Simulation summary

YZrCu2Ge2 (space group P-6m2); LDA; formation energy -0.7 eV atom⁻¹
Au2BaInZn (space group I-4m2); optB86b-vdW; formation energy -0.5 eV atom⁻¹
Al4BP5 (space group R3m); PET-OMAD-S (machine-learned potential); formation energy -0.4 eV atom⁻¹
Cd4O8SiSn (space group P2/m); HSE06; formation energy -1.5 eV atom⁻¹
Al4AsS3 (space group I4/mmm); LDA; formation energy -0.7 eV atom⁻¹
Mo3Ni (space group Pm-3n); OFR2 (remark: doubtful: it includes the strain energy of another functional's geometry); formation energy 0.0 eV atom⁻¹
Co2GaV (space group P4/mmm); LAK (remark: doubtful: it includes the strain energy of another functional's geometry); formation energy -0.1 eV atom⁻¹ [lab value: Co2GaV (Fm-3m): formation enthalpy -113 kJ/mol (at 298 K, by direct synthesis calorimetry)]
C2Hf4InZn (space group P-6m2); HSE06 (remark: doubtful: it includes the strain energy of another functional's geometry); formation energy -0.7 eV atom⁻¹
AgW7 (space group C2/m); AM05 (remark: doubtful: it includes the strain energy of another functional's geometry); formation energy 0.3 eV atom⁻¹
AuLa2 (space group Fm-3m); r2SCAN+SOC; formation energy -0.5 eV atom⁻¹
TiPt2Se4Te2 (space group P-3m1); PBEsol (remark: doubtful: it includes the strain energy of another functional's geometry); formation energy -0.6 eV atom⁻¹
BCNbZr (space group P4/mmm); HSE06 (remark: doubtful: it includes the strain energy of another functional's geometry); formation energy -0.7 eV atom⁻¹
AgH6InRu (space group P312); RPA@r2SCAN; formation energy 0.2 eV atom⁻¹
CaCd2GeSi (space group I4mm); OFR2 (remark: doubtful: it includes the strain energy of another functional's geometry); formation energy -0.2 eV atom⁻¹
H6K2Si (space group Fm-3m); RPA@r2SCAN; formation energy -0.2 eV atom⁻¹
Ba3Zn2 (space group P-3m1); PBEsol; formation energy -0.1 eV atom⁻¹